{"compound": "monoclinic CoF4K", "space_group": "P21/m, monoclinic", "method": "r2SCAN+U", "largest atomic moment [μB]": 3.06, "magnetisation [T]": 0.00, "lead of parallel spins over the best other order [meV per magnetic atom]": -131.3}
{"compound": "orthorhombic Mg2O4Tc", "space_group": "Imm2, orthorhombic", "method": "DFT-r2SCAN", "largest atomic moment [μB]": 1.39, "magnetisation [T]": 0.00, "lead of parallel spins over the best other order [meV per magnetic atom]": -106}
{"compound": "Hg3CrSe2F6", "space_group": "P-3m1", "method": "r2SCAN+rVV10", "largest atomic moment [μB]": 1.61, "magnetisation [T]": 0.11, "lead of parallel spins over the best other order [meV per magnetic atom]": 0.0}
{"compound": "tetragonal Ge2Ni11Te4", "space_group": "P4mm, tetragonal", "method": "r2SCAN+rVV10", "remark": "the magnetic order is undecided", "largest atomic moment [μB]": 0.17, "magnetisation [T]": 0.02, "size of the spin polarisation at Fermi level [%]": 2, "lead of parallel spins over the best other order [meV per magnetic atom]": 1}
{"compound": "tetragonal Mn2O12Pb3Ru2", "space_group": "P-4m2, tetragonal", "method": "r2SCAN+rVV10", "largest atomic moment [μB]": 2.24, "magnetisation [T]": 0.01, "size of the spin polarisation at Fermi level [%]": 23}
{"compound": "tetragonal AsMnTc", "space_group": "P4/nmm, tetragonal", "method": "DFT-r2SCAN", "largest atomic moment [μB]": 3.85, "magnetisation [T]": 0.00, "size of the spin polarisation at Fermi level [%]": 0.0, "lead of parallel spins over the best other order [meV per magnetic atom]": -93}
{"compound": "EuNi2As2", "space_group": "I4/mmm", "method": "DFT-r2SCAN", "largest atomic moment [μB]": 6.74, "magnetisation [T]": 0.00, "size of the spin polarisation at Fermi level [%]": 0.0, "lead of parallel spins over the best other order [meV per magnetic atom]": -10}
{"compound": "MgCoMnF6", "space_group": "C2/m", "method": "r2SCAN+U", "largest atomic moment [μB]": 4.25, "magnetisation [T]": 0.54, "lead of parallel spins over the best other order [meV per magnetic atom]": -9}
{"compound": "monoclinic CoLi2O3", "space_group": "C2/m, monoclinic", "method": "r2SCAN+U", "largest atomic moment [μB]": 0.82, "magnetisation [T]": 0.24, "size of the spin polarisation at Fermi level [%]": 100, "lead of parallel spins over the best other order [meV per magnetic atom]": 45.9}
{"compound": "K2NaRuO4", "space_group": "P2/c", "method": "DFT-r2SCAN", "largest atomic moment [μB]": 1.44, "magnetisation [T]": 0.00, "lead of parallel spins over the best other order [meV per magnetic atom]": -74.5}
{"compound": "HfOCl2F", "space_group": "P42/mmc", "method": "DFT-r2SCAN", "largest atomic moment [μB]": 0.55, "magnetisation [T]": 0.10, "lead of parallel spins over the best other order [meV per magnetic atom]": 0.0}
{"compound": "monoclinic FNbNiO3", "space_group": "Cc, monoclinic", "method": "r2SCAN+U", "largest atomic moment [μB]": 1.71, "magnetisation [T]": 0.00, "lead of parallel spins over the best other order [meV per magnetic atom]": -3}
{"compound": "EuMg2Bi2", "space_group": "P-3m1", "method": "r2SCAN+rVV10", "largest atomic moment [μB]": 6.95, "magnetisation [T]": 0.00, "lead of parallel spins over the best other order [meV per magnetic atom]": -1, "experiment": "saturation moment per atom 1.36 μB (trigonal CaAl2Si2-type, single crystal, 2 K, SQUID magnetometry)"}
{"compound": "Li2Fe5S8", "space_group": "P2", "method": "DFT-r2SCAN", "largest atomic moment [μB]": 3.30, "magnetisation [T]": 0.00}
{"compound": "monoclinic B2N9U9", "space_group": "C2/m, monoclinic", "method": "DFT-r2SCAN", "largest atomic moment [μB]": 1.57, "magnetisation [T]": 0.00, "size of the spin polarisation at Fermi level [%]": 0.0}
{"compound": "Fe2O(PO4)", "space_group": "C2/c", "method": "r2SCAN+U", "largest atomic moment [μB]": 3.93, "magnetisation [T]": 0.00, "lead of parallel spins over the best other order [meV per magnetic atom]": -57.9, "experiment": "Fe2O(PO4) (Pnma): ordered moment 4.22 μB (for Fe, the larger of two iron sites, at 12.1 K)"}
{"compound": "monoclinic Ba2Co2O5", "space_group": "C2, monoclinic", "method": "r2SCAN+U", "largest atomic moment [μB]": 2.65, "magnetisation [T]": 0.00}
{"compound": "trigonal CrS2Sc", "space_group": "P-3m1, trigonal", "method": "DFT-r2SCAN", "largest atomic moment [μB]": 3.70, "magnetisation [T]": 0.00, "size of the spin polarisation at Fermi level [%]": 0.0, "lead of parallel spins over the best other order [meV per magnetic atom]": -69}
{"compound": "RbFe2N2", "space_group": "I4/mmm", "method": "DFT-r2SCAN", "largest atomic moment [μB]": 2.44, "magnetisation [T]": 0.00, "size of the spin polarisation at Fermi level [%]": 0.0, "lead of parallel spins over the best other order [meV per magnetic atom]": -291.8}
{"compound": "cubic I8Tl6V", "space_group": "Fm-3m, cubic", "method": "r2SCAN+U+rVV10", "largest atomic moment [μB]": 2.73, "magnetisation [T]": 0.00, "lead of parallel spins over the best other order [meV per magnetic atom]": -1}
{"compound": "monoclinic MnNi3O5", "space_group": "C2/m, monoclinic", "method": "r2SCAN+U", "largest atomic moment [μB]": 2.49, "magnetisation [T]": 0.00, "lead of parallel spins over the best other order [meV per magnetic atom]": -67}
{"compound": "hexagonal Br3Cl3W2", "space_group": "P-62m, hexagonal", "method": "HSE06+D3", "largest atomic moment [μB]": 1.41, "magnetisation [T]": 0.00, "lead of parallel spins over the best other order [meV per magnetic atom]": -84}
{"compound": "tetragonal CoCsK2O2", "space_group": "I4/mmm, tetragonal", "method": "DFT-r2SCAN", "largest atomic moment [μB]": 1.68, "magnetisation [T]": 0.00, "lead of parallel spins over the best other order [meV per magnetic atom]": -4}
{"compound": "Gd2NiCu3", "space_group": "Pmc21", "method": "DFT-PBE", "largest atomic moment [μB]": 7.00, "magnetisation [T]": 1.56, "size of the spin polarisation at Fermi level [%]": 6, "lead of parallel spins over the best other order [meV per magnetic atom]": 7}